MnNiIrPt (No. 47), on the lattice of VNiIrPt by DFT-HSE06 -> calculated band gap Eg 0.0 eV
HfSe3 (No. 11), -1% biaxial strain in the (001) plane by DFT (LDA) (remark: doubtful: the gap is so narrow that the bands may be crossed or inverted) -> calculated band gap Eg 0.1 eV [experimental value: unstrained HfSe3 (P21/m): band gap = 1.02 eV]
SrMg2Ti2O7 (No. 44), at 12 GPa by MS1 (remark: doubtful) -> calculated band gap Eg 2.2 eV
CdBi2HfO6 (R3), on the lattice of MgBi2HfO6 by DFT-HSE06 -> calculated band gap Eg 4.2 eV
Al3BN4 (No. 215), at 1.5 GPa by DFT-HSE06 -> calculated band gap Eg 4.7 eV
ramsdellite-type TiO2, +1.2% biaxial strain in the (100) plane by DFT-PBEsol -> calculated band gap Eg 2.5 eV [experimental value: unstrained TiO2 (anatase, I41/amd): band gap = 3.2 eV (bulk value)]
Pt3Si2 (Cmcm) by HISS -> calculated band gap Eg 0.0 eV
RbKSe (No. 131) by B3LYP -> calculated band gap Eg 3.0 eV